With LDA, we obtain for Ga4P2AsSb in I-4 a volume per atom of 22.0 Å^3/atom. Calculations on KCuSe in Cmcm with SevenNet-l3i5 (machine-learned potential) yield a volume per atom of 34.2 Å^3/atom. As measured, KCuSe (P63/mmc) has a volume of 24.06 Å³/atom (diffraction). Calculations on Ag₂CdGeSe₂S₂ in P1 with MACE-MPA-0 (machine-learned potential) yield a volume per atom of 25.6 Å^3/atom. Calculations on ScHfB₄ in Immm with r2SCAN+SOC yield a volume per atom of 9.9 Å^3/atom. With SG4, we obtain for ordered Sn₀.₂₅Si₀.₇₅ in Cmcm ((001) in-plane biaxial strain of -3%) a volume per atom of 22.2 Å^3/atom. Calculations on In₂B₂N₃As in Pmm2 with PBEsol yield a volume per atom of 13.2 Å^3/atom. Calculations on Rb₄AlGa₃Si₂Ge₂ in Imm2 with PET-MAD-S 1.6 (machine-learned potential) yield a volume per atom of 29.7 Å^3/atom. Calculations on ordered NiSn₁.₂₅Ge₀.₇₅ in P-43m with LDA yield a volume per atom of 17.6 Å^3/atom.